First-principles data

Ba<sub>2</sub>ZrSnO<sub>6</sub> (Fm-3m), lattice parameters set to Ba<sub>2</sub>TiSnO<sub>6</sub> values / DFT (PBE) / static permittivity 21.3
Fe<sub>14</sub>CoNi (Cmmm) / SevenNet-0 (machine-learned potential) / shear modulus (Hill average) 54.59 GPa / Young's modulus (Hill average) 148.9 GPa / Poisson's ratio (Hill average) 0.364 / longitudinal speed of sound in a polycrystal 5.653 km/s / transverse speed of sound in a polycrystal 2.614 km/s / elastic Debye temperature 386.3 K
Mg<sub>2</sub>Cd<sub>2</sub>Se<sub>3</sub>Te (Cm) / PW91 / calculated band gap 0.99 eV
ordered Ga<sub>0.5</sub>Al<sub>0.5</sub>N (Pm), (010)-plane biaxial strain: -1.2% / DFT (PBEsol) / volume 10.7 Å³/atom
In<sub>3</sub>AlP<sub>2</sub>Sb<sub>2</sub> (R3m) / DFT (PBE) / shear modulus (Hill average) 23.26 GPa / Young's modulus (Hill average) 60.00 GPa / elastic constant C11 78.86 GPa / elastic constant C12 33.51 GPa / elastic constant C13 26.65 GPa / elastic constant C33 97.32 GPa
zinc-blende AlAs (F-43m), -0.8% biaxial strain in the (110) plane / GFN1-xTB (tight binding) / energy relative to the unstrained cell 1.051 meV/atom / mean in-plane stress, positive in tension -0.969 GPa
TiVGe<sub>2</sub>Si<sub>2</sub> (F222), +1.6% [100] uniaxial strain / PET-OMAD-S (machine-learned potential) / energy relative to the unstrained cell 2.869 meV/atom / uniaxial stress, positive in tension 3.993 GPa
VCr<sub>2</sub>O<sub>6</sub> (P4<sub>2</sub>/mnm) / PBE+U / net moment 0.56 μB/atom
ordered SrGa<sub>1.5</sub>Al<sub>2.5</sub> (P2), -3.6% [001] uniaxial strain / optB88-vdW / density of states within about 0.2 eV of the Fermi level 0.220 states/eV per atom
RuCo (P3m1) / SevenNet-l3i5 (machine-learned potential) / energy of formation 0.11 eV/atom
Ge5Si7 (Cm) / PET-MAD-S 1.6 (machine-learned potential) / volume 21.2 Å³/atom
ordered Zr<sub>0.25</sub>Ti<sub>0.75</sub>Si<sub>2</sub> (Amm2), uniaxial strain ∥ [010]: +1.6%, transverse dimensions constant / DFT (LDA) / density of states within about 0.4 eV of the Fermi level 0.316 states/eV per atom
VSnS4 (Cmmm), at 0.5 GPa / DFT (PBEsol) / net moment 0.17 μB/atom
ilmenite-type CoMnO<sub>3</sub>, +3% [0001] uniaxial strain / DFT (PBEsol) / mean transverse strain -0.916 %
Li7Pb2 (Cmmm) / rev-vdW-DF2 / volume 19.4 Å³/atom; vs experiment: Li7Pb2 (P-3m1): volume 18.66 Å³/atom (diffraction)
NaYAsBr (P4/mmm) / DFT (r2SCAN) (remark: without LO-TO splitting) / top optical phonon 188 cm-1
Sc<sub>2</sub>GaAlO<sub>6</sub> (P-6m2), (0001)-plane biaxial strain: -3% / DFT (LDA) (remark: doubtful) / energy relative to the unstrained cell 23.57 meV/atom
In3AlGaSb5 (Cm) / MACE-MPA-0 (machine-learned potential) / lowest optical phonon at the zone centre (negative if imaginary) 38.59 cm⁻¹
nickel monosilicide (P6<sub>3</sub>/mmc) / DFT (PBE) / energy of formation -0.40 eV/atom; vs experiment: NiSi (Pnma): formation enthalpy -20.5 kcal/mol (298 K, listed as formation energy)
VWGe<sub>4</sub> (Pmc2<sub>1</sub>) / DFT (PBEsol) / volume 15.2 Å³/atom
LaY<sub>2</sub>ScO<sub>6</sub> (P3m1) / DFT (PBEsol) / calculated smallest direct gap 3.777 eV
LiInPI (R3m), lattice parameters set to LiInPBr values / DFT (LDA) / mean electron mass 0.39 m_e
La2PbTiO6 (P4/mmm) / MACE-MPA-0 (machine-learned potential) / volume 14.7 Å³/atom
MoCo2Si (Fm-3m), on the lattice of CrCo2Si / WC / density of states within about 0.2 eV of the Fermi level 1.525 states/eV per atom / mean Fermi velocity 1.915 10⁵ m/s / spin polarisation near the Fermi level -41.88 % / largest spin moment on one atom 0.593 μB